Simulation summary

compound	symmetry	system	theory	remark	result	measured
Si$_6$C$_5$Ge	P3m1	-	rev-vdW-DF2	-	mean density of states in a window of roughly ±0.4 eV centred on E$_F$ 0.142 states/eV per atom	-
NdGa3	Pm-3m	-	DFT (PBEsol)	-	mean density of states in a window of roughly ±0.4 eV centred on E$_F$ 1.620 states/eV per atom; highest spin moment of any atom 3.178 μ_B	-
TlIn	R-3m	-	DFT-LDA	-	mean density of states in a window of roughly ±0.4 eV centred on E$_F$ 0.484 states/eV per atom	-
La$_5$Sn$_3$	P6$_3$/mcm	at the lattice parameters of La$_5$Pb$_3$	SCAN	-	mean density of states in a window of roughly ±0.4 eV centred on E$_F$ 0.934 states/eV per atom	-
TiTa$_5$Ru$_6$	P2/m	P = 12 GPa	DFT (PBEsol)	-	mean density of states in a window of roughly ±0.4 eV centred on E$_F$ 0.580 states/eV per atom	-
Ta$_5$TiC$_3$Si$_3$	Cm	biaxial ε$_∥$ = -1.5%, (001) plane	DFT (PBEsol)	-	mean density of states in a window of roughly ±0.4 eV centred on E$_F$ 0.415 states/eV per atom; energy difference ΔE with respect to the unstrained lattice 6.080 meV atom⁻¹; ⟨σ$_∥$⟩ (tension positive) -4.697 GPa	-
MoSi3C4	P3m1	-	GFN1-xTB (tight binding)	doubtful: the average over energy may be far from the value at the Fermi level itself, and can even change the other way	mean density of states in a window of roughly ±0.4 eV centred on E$_F$ 0.354 states/eV per atom	-
Ir$_5$Rh	Pmm2	-	optB88-vdW	-	mean density of states in a window of roughly ±0.4 eV centred on E$_F$ 1.320 states/eV per atom	-
HfZrNb2O8	Pmm2	+0.5% biaxial strain in the (001) plane	DFT (PBEsol)	doubtful: the average over energy may be far from the value at the Fermi level itself, and can even change the other way	mean density of states in a window of roughly ±0.4 eV centred on E$_F$ 0.486 states/eV per atom	-
Hf$_5$Nb$_2$N$_7$	C2/m	at the lattice parameters of Ti$_5$Nb$_2$N$_7$	r2SCAN meta-GGA	-	mean density of states in a window of roughly ±0.4 eV centred on E$_F$ 0.232 states/eV per atom	-
Mn$_3$ZnC	Pm$\bar{3}$m	ferromagnetically ordered	DFT (PBEsol)	-	mean density of states in a window of roughly ±0.4 eV centred on E$_F$ 0.820 states/eV per atom; electron spin polarization in an energy window around E$_F$ -26.37 %; highest spin moment of any atom 1.918 μ_B	Mn3ZnC (Pm-3m): ordered moment 1.3 μB (powder, for Mn, 295 K, neutron diffraction)
ordered WSnS$_{0.5}$Se$_{3.5}$	Pm	-	PBE+D3(BJ)	-	mean density of states in a window of roughly ±0.4 eV centred on E$_F$ 0.219 states/eV per atom	-